Simulation summary

MgSnN2 (I-42d) by DFT-r2SCAN -> bulk modulus 134 GPa
arsenic(V) sulfide (Fdd2, no. 43) by DFT-r2SCAN -> net moment 0.00 μB per atom
MnCoRhGa (F-43m) by DFT-r2SCAN -> largest atomic moment 3.67 μB, magnetisation 0.00 T, size of the spin polarisation at Fermi level 0.00 %, lead of parallel spins over the best other order -4 meV per magnetic atom [observed: MnCoRhGa (alloy, Fm-3m): saturation moment per atom = 0.8475 μB (5 K, SQUID magnetometry)]
C$_{4}$N$_{4}$S$_{3}$ (Pbcn, no. 60) by DFT-HSE06 -> calculated band gap 3.59 eV
SmCu₂Sn₂ (P4/nmm) by DFT-r2SCAN -> volume 20.6 Å³ per atom
scandium(III) selenide (Fddd, no. 70) by r2SCAN+rVV10 -> net moment 0.00 μB per atom
Pd$_{7}$Au$_{3}$ (C2/m, no. 12), (11$\bar{2}$)-oriented surface by DFT-r2SCAN -> surface energy 1.36 J/m²
MgZn$_{2}$Se$_{3}$ (Cc, no. 9) by DFT-HSE06 -> volume 24.2 Å³ per atom